1. CsCl-type IrAl, Pd_Al, 1 of 16 replaced: DFT (PBEsol) D(E) averaged from about 0.4 eV below to about 0.4 eV above E_F 0.233 states/eV per atom
2. α-Sn (space group Fd-3m), Se substituting for Sn, 1 in 32: TM (remark: doubtful: the average over energy may be far from the value at the Fermi level itself, and can even change the other way) D(E) averaged from about 0.4 eV below to about 0.4 eV above E_F 0.203 states/eV per atom
3. trigonal RuTlTeO₆ (space group P312, no. 149), Liᵢ⁰, 27 atoms per supercell: DFT (PBEsol) D(E) averaged from about 0.4 eV below to about 0.4 eV above E_F 0.400 states/eV per atom, spin polarization around the Fermi energy -23.39 %, total magnetization of the cell 3.457 μ_B, maximum atom-resolved spin moment 0.798 μ_B
4. MgBi2 (space group C2/m): hybrid DFT (HSE06) D(E) averaged from about 0.4 eV below to about 0.4 eV above E_F 0.378 states/eV per atom
5. orthorhombic SrFe₂OS₂ (space group Pmmn, no. 59): LAK (remark: not the ground state) D(E) averaged from about 0.4 eV below to about 0.4 eV above E_F 0.276 states/eV per atom, spin polarization around the Fermi energy -99.99 %, maximum atom-resolved spin moment 3.528 μ_B [expt.: ordered moment = 3.3 μB (for Fe, 10 K, neutron powder diffraction)]
6. Pd3Sn4 (space group C2/m): SG4 D(E) averaged from about 0.4 eV below to about 0.4 eV above E_F 0.358 states/eV per atom
7. orthorhombic HfCrSi (space group Pnma, no. 62), Ta_Hf, 1 of 8 replaced: DFT (LDA) D(E) averaged from about 0.4 eV below to about 0.4 eV above E_F 0.773 states/eV per atom
8. Cr5Al8 (space group R3m), Sn substituting for Al (next to 9 Al and 3 Cr), 1 in 16: AM05 D(E) averaged from about 0.4 eV below to about 0.4 eV above E_F 0.804 states/eV per atom, spin polarization around the Fermi energy -3.87 %, total magnetization of the cell 3.985 μ_B, maximum atom-resolved spin moment 0.843 μ_B